Computed values

We ran optB88-vdW on trigonal Pd2HgTe3 (P-3m1, No. 164) and found that its average volume per atom is 25.5 Å³/atom.
We ran SevenNet-0 (machine-learned potential) on hexagonal AuAg (P-6m2, No. 187) and found that its average volume per atom is 18.1 Å³/atom.
When Si5CGe4 (R3m) is calculated with GGA-PBEsol, the average volume per atom is 19.0 Å³/atom.
Experimentally, S (Fddd) has a volume of 25.78 Å³/atom (diffraction). When monoclinic sulfur (S) (C2, No. 5) is calculated with PBE+D3(BJ), the average volume per atom is 23.8 Å³/atom.
When monoclinic Sc8AlInN10 (P2/m, No. 10) is calculated with LDA, the average volume per atom is 10.8 Å³/atom.
When monoclinic YInGa2Al2N6 (Cm, No. 8) is calculated with SevenNet-0 (machine-learned potential), the average volume per atom is 13.2 Å³/atom.
We ran GGA-PBE on trigonal ordered Cs0.5Li1.5S (P-3m1, No. 164) and found that its average volume per atom is 34.0 Å³/atom.
We ran rigid-ion Morse (force field) on tetragonal ordered Zr0.25Ti0.75O2 (I-42m, No. 121) and found that its average volume per atom is 11.3 Å³/atom.
We ran GGA-PBEsol on monoclinic YAl4N5 (C2/m, No. 12) and found that its average volume per atom is 9.7 Å³/atom.
When rhombohedral GaLuIn2O6 (R3, No. 146) is calculated with GGA-PBEsol, the average volume per atom is 12.1 Å³/atom.
As measured, Ni (Fm-3m) has a volume of 10.94 Å³/atom (293 K, diffraction). When hcp nickel is calculated with GGA-PBE, the average volume per atom is 10.9 Å³/atom.
As measured, Ga (Cmce) has a volume of 19.47 Å³/atom (diffraction). We ran GGA-PBEsol on orthorhombic gallium (Ga) (Cmce, No. 64) and found that its average volume per atom is 19.4 Å³/atom.
We ran GGA-PBEsol on tetragonal Zr2CN (P4/mmm, No. 123) and found that its average volume per atom is 12.3 Å³/atom.
Experiment gives LiCl (Fm-3m) a volume of 17.00 Å³/atom (diffraction). We ran r²SCAN on rock-salt lithium chloride (Fm-3m, No. 225) and found that its average volume per atom is 16.8 Å³/atom.
We ran GGA-PBE on orthorhombic TiNbO4 (Cmmm, No. 65) and found that its average volume per atom is 11.3 Å³/atom.
We ran r²SCAN on monoclinic Co3Ni3Sn4S4 (Cm, No. 8) and found that its average volume per atom is 15.7 Å³/atom.
When NaBiO2 (C2/c) is measured, the volume is 15.60 Å³/atom (diffraction). When monoclinic NaBiO2 (C2/c, No. 15) is calculated with SevenNet-l3i5 (machine-learned potential), the average volume per atom is 16.0 Å³/atom.
Measurements on KInS2 (C2/c) find a volume of 27.91 Å³/atom (diffraction). We ran r²SCAN on KInS2 (R-3m) and found that its average volume per atom is 24.0 Å³/atom.
We ran revTPSS on Ni6AlSi (P4/mmm) and found that its average volume per atom is 10.6 Å³/atom.
When triclinic Zn3CdHg2S6 (P1, No. 1) is calculated with GGA-PBE, the average volume per atom is 23.2 Å³/atom.
When cubic WAu (Pm-3m, No. 221) is calculated with LDA, the average volume per atom is 16.1 Å³/atom.
We ran GGA-PBE on HfZr2CN2 (Fmm2) and found that its average volume per atom is 12.3 Å³/atom.
When InBP2 (P3m1) is calculated with GGA-PBEsol, the average volume per atom is 17.7 Å³/atom.
We ran GGA-PBE on tetragonal ordered Zr0.5Hf0.5O2 (P-4m2, No. 115) and found that its average volume per atom is 11.4 Å³/atom.
When monoclinic Al2InGa5As8 (Cm, No. 8) is calculated with MACE-MPA-0 (machine-learned potential), the average volume per atom is 24.3 Å³/atom.
Measurements on CdTe (F-43m) find a volume of 34.01 Å³/atom (diffraction). When wurtzite cadmium telluride is calculated with GGA-PBEsol, the average volume per atom is 34.2 Å³/atom.
When orthorhombic YIn3N4 (Cmmm, No. 65) is calculated with GGA-PBE, the average volume per atom is 13.5 Å³/atom.
We ran SevenNet-l3i5 (machine-learned potential) on monoclinic HfPb2Si3N8 (Pm, No. 6) and found that its average volume per atom is 13.9 Å³/atom.
We ran PET-OMat-S (machine-learned potential) on CuPt-ordered GaAs0.5Sb0.5 (R3m, No. 160) and found that its average volume per atom is 26.9 Å³/atom.
We ran GGA-PBEsol on monoclinic WMo2C3 (Cm, No. 8) and found that its average volume per atom is 10.2 Å³/atom.
We ran LDA on SnC3Si12 (I-4m2) and found that its average volume per atom is 16.3 Å³/atom.
We ran CHGNet 0.3.0 (machine-learned potential) on rhombohedral Zn3S2Se (R3m, No. 160) and found that its average volume per atom is 21.3 Å³/atom.